Q: What does PBEsol give for HfSi2O6 in C222?
A: The mass per unit volume is 3.598 g/cm^3, the avg. NN distance rNN is 1.657 Å, the unit-cell parameter a is 5.188 Å, the b is 9.831 Å, the lattice parameter c is 5.983 Å and the mean distance d_avg of the 4 nearest atoms from the Hf site is 1.928 Å.

Task: estimate the MACE-MPA-0 (machine-learned potential) result for La₂ZrTiO₇ in Cmc2₁ (uniaxially strained by +1% along [100]).
Answer: volume per atom 14.2 Å³ per atom

Task: estimate the LDA result for cubic PZO in Pm3̄m.
Answer: volume per atom 13.9 Å³ per atom
In experiments on PbZrO3 (Pbam), the volume is 14.27 Å³/atom (100 K, diffraction).

Q: What does PBEsol give for ordered Al₁.₅Ga₀.₅BN₃ in P1?
A: The volume per atom is 8.9 Å³ per atom.

Q: What does PBE give for NaLiTiMoO₆ in R3 (remark: doubtful: it includes the strain energy of another functional's geometry)?
A: The formation energy from the elements is -2.31 eV atom⁻¹.

Q: What does PBE+D3(BJ) give for ordered Hf₀.₅Zr₀.₅SSe in Pm (uniaxially strained by +0.8% along [010])?
A: The maximum first-shell bond length around zirconium is 2.694 Å and the avg. transverse strain εT is -0.146 %.

Task: estimate the PBEsol result for ordered Al₀.₅Ga₀.₅P in P4̄m2 ((001) plane strained biaxially by -1%).
Answer: harmonic average of the effective mass of holes over crystal directions 0.286 m_e, elastic strain energy 1.807 meV per atom and mean in-plane stress (negative in compression) -1.378 GPa

Task: estimate the WC result for K5AuO2I2 in Pbam (at 1 GPa).
Answer: electron effective mass 0.76 m_e